Simulation summary

When Al2 B1 N4 Sc1 in R3m is calculated with DFT-r2SCAN, the harmonic average of the effective mass of holes over crystal directions is 0.697 m_e.
When C50H56F4N4O2 in P-1 is calculated with r2SCAN+D3(BJ), the harmonic average of the effective mass of holes over crystal directions is 2.372 m_e.
We ran DFT-PBEsol on Cd3HgZnS5 in R3m and found that its harmonic average of the effective mass of holes over crystal directions is 0.240 m_e.
We ran DFT-PBEsol on Al1 In1 Se6 Zn3 in R3 and found that its harmonic average of the effective mass of holes over crystal directions is 0.501 m_e.
We ran DFT-r2SCAN on Ga2Al2NP3 in Cm (-1% biaxial strain in the (100) plane) and found that its harmonic average of the effective mass of holes over crystal directions is 0.294 m_e, its strain-induced change in total energy is 2.733 meV per atom and its average in-plane stress (tensile positive) is -2.546 GPa.
When Mg1 Pb3 S4 in P4/mmm is calculated with optB88-vdW, the harmonic average of the effective mass of holes over crystal directions is 0.139 m_e.
When tetrabromomethane in C2/c (8 GPa) is calculated with rVV10, the harmonic average of the effective mass of holes over crystal directions is 1.970 m_e.
When Sc2BiSbO8 in Cmmm is calculated with DFT-PBEsol, the harmonic average of the effective mass of holes over crystal directions is 1.641 m_e, the modulus of rigidity (Hill average) is 81.91 GPa, the E_VRH is 212.1 GPa, the Poisson's ratio (Hill) is 0.295 and the polycrystalline longitudinal elastic wave velocity v_l is 6.777 km/s.
We ran HSE06+D3 on Al2 Se5 in C2/m (remark: doubtful) and found that its harmonic average of the effective mass of holes over crystal directions is 0.843 m_e.
When Cs2 Sc1 Se4 Y1 in P-3m1 is calculated with rSCAN, the harmonic average of the effective mass of holes over crystal directions is 0.568 m_e.
When Ca2Ag2ZrSe4S in Cm is calculated with BLYP, the harmonic average of the effective mass of holes over crystal directions is 0.467 m_e.
When C18H12N4 in P-1 (1 GPa) is calculated with r2SCAN+rVV10 (remark: doubtful), the harmonic average of the effective mass of holes over crystal directions is 0.602 m_e.
When Ga1 O3 Sc1 in P63/mmc is calculated with WC, the harmonic average of the effective mass of holes over crystal directions is 0.616 m_e.
We ran vdW-DF2 on TiBr2I2 in Cmmm (+3.6% shear strain between [001] and [100]) (remark: doubtful: the gap is so narrow that the bands may be inverted) and found that its harmonic average of the effective mass of holes over crystal directions is 1.663 m_e.
We ran DFT-HSE06 on lithium metagallate in R-3m (remark: doubtful) and found that its harmonic average of the effective mass of holes over crystal directions is 1.319 m_e.
We ran DFT-r2SCAN on Pb2Mg2SeTe3 in P-4m2 and found that its harmonic average of the effective mass of holes over crystal directions is 0.656 m_e.
We ran r2SCAN-L on Br6 Cs2 K1 Y1 in Fm-3m (ε_biax = +2.4% in the (001) plane) (remark: doubtful) and found that its harmonic average of the effective mass of holes over crystal directions is 2.195 m_e.
We ran DFT-r2SCAN on Au3 Cu1 O8 Rb4 in Cm (1 GPa) (remark: doubtful) and found that its harmonic average of the effective mass of holes over crystal directions is 2.304 m_e.
We ran DFT-PBEsol on In3Al4As6Sb in Imm2 (on the lattice of Ga3Al4As6Sb) (remark: doubtful) and found that its harmonic average of the effective mass of holes over crystal directions is 0.206 m_e.
We ran DFT (LDA) on H1 In1 S1 in Pm ([001] axis strained uniaxially by +2%) and found that its harmonic average of the effective mass of holes over crystal directions is 2.323 m_e.
We ran DFT-r2SCAN on Bi1 O2 Se1 Y1 in Cmcm (ε_biax = +1.2% in the (100) plane) and found that its harmonic average of the effective mass of holes over crystal directions is 0.631 m_e, its strain-induced change in total energy is 2.627 meV per atom and its average in-plane stress (tensile positive) is 1.916 GPa.
We ran DFT-r2SCAN on Cs2 H6 Si1 in Fm-3m and found that its harmonic average of the effective mass of holes over crystal directions is 2.029 m_e.
We ran DFT-HSE06 on Ba2Si3O8 in P21 (+0.75% biaxial strain in the (001) plane) (remark: doubtful) and found that its harmonic average of the effective mass of holes over crystal directions is 5.119 m_e.
We ran DFT-PBEsol on zincite (zinc monoxide) (ε_biax = -2.4% in the (10-10) plane) and found that its harmonic average of the effective mass of holes over crystal directions is 0.422 m_e, its strain-induced change in total energy is 8.512 meV per atom and its average in-plane stress (tensile positive) is -4.192 GPa. Measurements on unstrained ZnO (P63mc) find a hole mass of 0.59 m_e (overall value).
When C10H14O4Pt in P-1 (-2.4% biaxial strain in the (001) plane, other dimensions held) is calculated with rVV10 (remark: doubtful), the harmonic average of the effective mass of holes over crystal directions is 2.091 m_e.
When cubic caesium lead fluoride is calculated with DFT-PBEsol, the harmonic average of the effective mass of holes over crystal directions is 0.325 m_e.
We ran DFT-r2SCAN on Hg1 Mg2 Se5 Zn2 in I-4m2 and found that its harmonic average of the effective mass of holes over crystal directions is 0.419 m_e.
We ran DFT-r2SCAN on Al5 As4 In1 P2 in P3m1 (1 GPa) and found that its harmonic average of the effective mass of holes over crystal directions is 0.314 m_e.
We ran GAM on H2AlCl5 in P1 (remark: doubtful) and found that its harmonic average of the effective mass of holes over crystal directions is 6.312 m_e.
When CH6F6N3Sb in R-3m is calculated with r2SCAN+D3(BJ) (remark: doubtful), the harmonic average of the effective mass of holes over crystal directions is 6.041 m_e.
When tetragonal caesium lead bromide (ε_biax = -1.2% in the (001) plane) is calculated with BEEF-vdW, the harmonic average of the effective mass of holes over crystal directions is 0.255 m_e. Experiment gives unstrained CsPbBr3 (Pnma) a hole mass of 0.24 m_e (single crystal, angle-resolved photoelectron spectroscopy).
We ran DFT-r2SCAN on Al4 N5 Sc1 in Immm ((001) in-plane biaxial strain of -3.6%, no out-of-plane cell relaxation) and found that its harmonic average of the effective mass of holes over crystal directions is 0.527 m_e, its median ħω of optical transitions is 9.690 eV and its average in-plane stress (tensile positive) is -28.24 GPa.